formula; symmetry; system; measured; method; remark; cell volume per atom [Å³ per atom]
Sc5Al2P7; C2/m; +2% biaxial strain in the (010) plane; -; DFT (PBEsol); -; 18.2
KPb₂O₆I; Fm3̄m; -; -; DFT (PBEsol); -; 15.1
Ir₂PtPdSi₄; Pm; -; -; DFT (PBEsol); -; 14.5
In₃Al₂NAs₄; R3m; -; -; DFT (PBEsol); -; 23.3
NbWMo; Fmm2; -; -; PET-OMat-S (machine-learned potential); -; 16.7
CSi3; R3m; -2.4% biaxial strain in the (0001) plane; -; DFT (PBE); -; 14.4
B₆N₅Sb; R32; -; -; GFN1-xTB (tight binding); doubtful: it relaxed to a cell whose proportions differ from the given one's by over 8%; 9.8
Pb₇SnS₄Se₄; Cmmm; -1.5% biaxial strain in the (100) plane; -; PET-MAD-S 1.6 (machine-learned potential); -; 27.4
V₃MnFeGe₃; P3̄1m; -; -; DFT (PBE); -; 13.4
ZrTi₃O₈; C2/m; -; -; rigid-ion Morse (force field); -; 11.0
Ni20B6Sn3; Fm-3m; +1.5% uniaxial strain along [111]; unstrained Ni20B6Sn3 (Fm-3m): volume 10.26 Å³/atom (diffraction); r2SCAN meta-GGA; -; 10.3
In₄Al₄P₄Sb₃As; R3m; +0.5% biaxial strain in the (0001) plane; -; PET-MAD-S 1.6 (machine-learned potential); -; 26.8
β-Si3N4; P63/m; at 15 GPa; Si3N4 (P63/m) at ambient pressure: volume 10.39 Å³/atom (150 K, diffraction); GFN1-xTB (tight binding); -; 10.6
YPbPS; P4/mmm; -; -; SevenNet-0 (machine-learned potential); -; 24.5
MnFePt₆; P4/mmm; +2% biaxial strain in the (001) plane; -; PET-OMat-S (machine-learned potential); -; 15.2
LiTlSnAs₂; P4̄m2; -; -; DFT (PBE); -; 29.9
SrPbCuO₃; Imm2; -; -; PBE+D3; -; 15.2
21R-SiC; R3m; -0.5% uniaxial strain along [0001]; unstrained SiC (P3m1): volume 10.33 Å³/atom (diffraction); MACE-MPA-0 (machine-learned potential); -; 10.5
Bi₂LuAlO₆; P4/mmm; -; -; DFT (PBEsol); -; 12.8
SnTe; Cmcm; -; SnTe (Fm-3m): volume 31.55 Å³/atom (diffraction); rev-vdW-DF2; -; 31.8
KSn₂Br₅; I4/mcm; -; -; DFT (PBE); -; 33.7
MgCdGeSiO6; R3; -3% biaxial strain in the (0001) plane; -; r2SCAN meta-GGA; -; 9.7
Ba2SnTiO6; P4/mmm; -; -; DFT (PBE); -; 13.8
CoAgC₂; Amm2; -; -; DFT (PBE); -; 10.9
HfNiGeSi; Pmn21; -1.2% biaxial strain in the (010) plane; -; SevenNet-0 (machine-learned potential); doubtful: it relaxed to a cell whose proportions differ from the given one's by over 8%; 15.7
BaAlGeH; P3m1; -; volume 21.32 Å³/atom (300 K, diffraction); PET-MAD-S 1.6+D3(BJ) (machine-learned potential); -; 21.1
V₆PdSi; Pm3̄; -; -; MACE-MPA-0 (machine-learned potential); -; 13.2
RuNiGe2; Pmn21; -; -; DFT (PBEsol); -; 13.9
CoAuIn4; R-3m; -1.2% biaxial strain in the (10-10) plane; -; DFT (PBE); -; 22.0
SnSiO₄; P4̄2₁m; -; -; DFT (PBEsol); -; 9.9
fluorite CdF2; Fm-3m; +2% biaxial strain in the (111) plane; unstrained CdF2 (Fm-3m): volume 13.03 Å³/atom (diffraction); DFT (PBE); -; 14.0
MgVAsO₆; Cm; +0.75% uniaxial strain along [001]; -; DFT (PBEsol); -; 12.5